First-principles data

We ran r2SCAN on Hf3Ti2Ga3 [P63/mcm] (-1.2% biaxial strain in the (0001) plane) and found that its volume per atom is 18 A^3/atom.
We ran r2SCAN on elemental silicon [C2/m] and found that its volume per atom is 21 A^3/atom. In the lab, Si (Fd-3m) shows a volume of 20.02 Å³/atom (298 K, diffraction).
When HfZrSiGeO8 [I-4m2] (-1.5% uniaxial strain along [110]) is calculated with PET-OMat-S (machine-learned potential), the volume per atom is 11 A^3/atom.
When CoMnV2O7 [C2] is calculated with PBEsol, the volume per atom is 12 A^3/atom.
When MgMnSeTe [Pmm2] is calculated with PBEsol, the volume per atom is 28 A^3/atom.
When Sr2SnTiO6 [P4/mmm] (started as P4mm) is calculated with r2SCAN, the volume per atom is 13 A^3/atom.
We ran PBE on Ga2Al2As3Bi [Pm] (-1.5% biaxial strain in the (001) plane) and found that its volume per atom is 25 A^3/atom.
We ran PBEsol on BaAl2ZrO6 [P4/mmm] and found that its volume per atom is 10 A^3/atom.
When Ba2SrHf3O9 [Cmmm] (at 20 GPa) is calculated with PBEsol, the volume per atom is 13 A^3/atom.
When Zn2SSe [P3m1] is calculated with Stillinger-Weber (force field), the volume per atom is 21 A^3/atom.
When Ta3Nb2VN6 [P3] (-1.2% biaxial strain in the (0001) plane) is calculated with r2SCAN, the volume per atom is 11 A^3/atom.
We ran rev-vdW-DF2 on hafnium(IV) telluride [P-3m1] (-1% biaxial strain in the (0001) plane) and found that its volume per atom is 31 A^3/atom.